[MACE-MPA-0 (machine-learned potential)] TaNbPd10Ag4 (Cmmm): atomic volume = 16.2 Å³ per atom
[r²SCAN+D3(BJ)] ZrSe2 (zirconium selenide) (P-6m2), two-dimensional crystal, 5-layer slab: ionization potential = 5.82 eV; vs lab value: ZrSe2 (P-3m1): ionisation energy = 6.12 eV (single crystal, (001) face, photoemission)
[r2SCAN] LiLa2AuO2Te2 (P-4m2), neutral La-on-Au antisite, 32-atom cell, from the pure elements: defect formation enthalpy ΔH_f = -0.72 eV
[PBEsol] Mg-Y-Cu-Zn compound Mg3Y3CuZn2 (P-62m): bulk modulus = 61 GPa
[r2SCAN] Ba3SiO5 (P-43m), Si-site Al, 1 of 4 replaced: cell spin magnetic moment = 1 Bohr magnetons, maximum atom-resolved spin moment = 0.234 Bohr magnetons
[RS-DDH] MgTe (magnesium telluride) (R3m): calculated maximum gap around the Fermi energy = 3.636 eV, calculated electronic gap between occupied and empty levels = 3.636 eV; vs lab value: MgTe (phase not stated): band gap = 3.5 eV (approximate)
[rev-vdW-DF2] Ba2CuO4 (barium copper oxide) (I4/mmm), (001) surface, film 12.8 angstroms in thickness (remark: doubtful: it includes the strain energy of another functional's geometry): surface energy per unit area = 0.49 J/m^2
[r2SCAN] Cu-Al compound CuAl6 (I4/mmm), Cu-site Co, 1 of 5 replaced: unit-cell parameter a = 2.807 Å, c-axis length = 26.66 Å, average nearest-neighbor distance at the 12-coordinate dopant site = 2.611 Å, ΔV_atom/V_atom = -0.738 %
[HSE06] polar orthorhombic ZrO2, Zr-site Sb, 1 of 16 replaced: unit-cell parameter a = 5.288 Å, cell parameter along the b axis = 5.064 Å, c-axis length = 5.091 Å, average nearest-neighbor distance at the 7-coordinate dopant site = 2.211 Å, ΔV_atom/V_atom = 0.659 %
[optB88-vdW] Hf3Se (Cmcm), Sn substituting for Hf (15-fold site), 1 in 18 (remark: doubtful: it includes the strain energy of another functional's geometry): energy of substitution = 1.12 eV
[r2SCAN] Sn6Ge5Si5 (P3m1), Ge-site As (site 3 of 5), 1 of 15 replaced: energy of substitution = 0.22 eV
[r²SCAN+rVV10] Ir-Ni compound Ir4Ni (R-3m), (10-11) surface, film 4.6 angstroms in thickness: work function Φ = 5.41 eV
[r2SCAN] TaAlF5 (tantalum aluminum fluoride) (C2/m) (remark: doubtful: the cells may differ in a second way, such as a distortion that only some of them made, so their differences needn't come from the stated change): DOS within ~0.4 eV of E_F = 0.745 states/eV per atom
[r2SCAN] Rb2Ag2SeTe (P-6m2), neutral Rb interstitial, 24-atom cell: calculated maximum gap around the Fermi energy = 0.401 eV, calculated electronic gap between occupied and empty levels = 0.000 eV
[PBEsol] W3Te4 (tungsten telluride), (10-11) thin film, ~14 Å thick, outermost Te replaced by Se: work function Φ = 4.87 eV
[mBEEF] Fe6BSi2 (P31m), neutral vacant Fe site (14-fold site), 27-atom cell, chemical potentials of the pure elements (remark: doubtful: it includes the strain energy of another functional's geometry): defect formation enthalpy ΔH_f = 2.12 eV
[optB88-vdW] Sr2NiH5 (strontium nickel hydride) (I4mm), (100) surface, film 5.2 angstroms in thickness (remark: doubtful: it includes the strain energy of another functional's geometry): surface energy per unit area = 0.91 J/m^2
[HSE06] CsSnGaF6 (P1), neutral F vacancy (site 1 of 6), 27-atom cell: calculated maximum gap around the Fermi energy = 2.019 eV, calculated electronic gap between occupied and empty levels = 1.703 eV, cell spin magnetic moment = 1 Bohr magnetons
[HSE06] NaLiMnBr4 (sodium lithium manganese bromide) (I-4): magnetization M = 0.71 Bohr magnetons per atom
[EAM (force field)] PtCu2Al (I-4m2): atomic volume = 13.1 Å³ per atom
[HSE06] In2Al3PAs4 (R3m), In-site Ga (site 2 of 2), 1 of 8 replaced (remark: doubtful: it includes the strain energy of another functional's geometry): energy of substitution = -0.36 eV
[HSE06] Mg-Pd-In compound Mg4Pd3In (P4/mmm), In-site Tl, 25% Tl-doped: DOS within ~0.4 eV of E_F = 0.288 states/eV per atom
[LDA] Sr4Pt2Cd6Al5Ga3 (Fmm2) (remark: doubtful: it includes the strain energy of another functional's geometry): heat of formation = -0.40 eV per atom
[r²SCAN+SOC] Au-Ag compound AuAg5 (P4/mmm), (110) surface, film 6.1 angstroms in thickness: work function Φ = 4.39 eV
[MACE-MPA-0+D3(BJ) (machine-learned potential)] YBiO4 (yttrium bismuth oxide) (C2/c): atomic volume = 13.5 Å³ per atom
[WC] ReGaSi (rhenium gallium silicide) (P4/nmm), (110) surface, film 11.2 angstroms in thickness: calculated electronic band gap = 0.00 eV
[r2SCAN] Fe-Co-Ga compound FeCo4Ga3 (R-3m): unit-cell parameter a = 4.017 Å, c-axis length = 19.86 Å
[r²SCAN+D3(BJ)] TaWMo2N4 (tantalum tungsten molybdenum nitride) (P-3m1), neutral interstitial H, 32-atom cell, chemical potentials of the pure elements: defect formation enthalpy ΔH_f = 1.51 eV
[HSE06] FrAu2As (francium gold arsenide) (P2_1/m), As-site Sn, 1 of 8 replaced (remark: doubtful: this method may have relaxed the cell to another structure than the given one): calculated maximum gap around the Fermi energy = 0.936 eV
[r2SCAN] half-Heusler TiPtGe, Ti-site Na, 1 of 8 replaced: calculated maximum gap around the Fermi energy = 0.814 eV, calculated electronic gap between occupied and empty levels = 0.000 eV
[PBEsol] ScOI, Br substituting for I (2-fold site) in a sheet, 25% Br (remark: doubtful): electron affinity (EA) = 3.85 eV
[DD-RSH-CAM] Mg3Nb6O11 (magnesium niobium oxide) (P-3m1), Mg-site Cu (4-fold site), 1 of 6 replaced: calculated electronic gap between occupied and empty levels = 0.000 eV